DFT results

GAM gives tetragonal Sn₂Ge₂SSe₃ (I4/mmm, #139) a heat of formation of -0.2 eV/atom.
DFT (PBEsol) gives rhombohedral Li₂TaBiO₆ (R3, #146) an incompressibility of 119 GPa.
Experimentally, Y2O3 (Ia-3) has a volume of 15.07 Å³/atom (298 K, diffraction). CHGNet 0.3.0 (machine-learned potential) gives Gd2S3-type Y₂O₃ a cell volume per atom of 13 Å^3/atom.
DFT (r2SCAN) gives monoclinic Nb₃PtO₈ (Cm, #8) a volumetric mass density of 5.964 g/cc, an average nearest-neighbor distance of 1.911 Å, a cell parameter a of 12.38 Å, a unit-cell parameter b of 3.954 Å, a cell parameter along the c axis of 6.993 Å and a ∠(a, c) of the conventional cell of 101.8 deg.
EV93 gives tetragonal NbF₅ (P4/n, #85) (at 3 GPa) (remark: doubtful) an effective mass of electrons of 3.11 m₀.
In the lab, unstrained LaF3 (P-3c1) shows a band gap of 11.2 eV (at an unstated temperature). QSGW predicts that LaF3 (P63/mmc) (-2% uniaxial strain along [0001]) has a calculated direct gap Eg,dir of 12.77 eV and a median energy of optical excitations of 18.43 eV.
DFT (LDA) predicts that trigonal VSn₃S₄Te₄ (P3m1, #156) has a net magnetic moment μ of 0.1 μ_B/atom.
DFT (r2SCAN) gives monoclinic Pb₄CdTe₅ (C2/m, #12) a heat of formation of -0.5 eV/atom.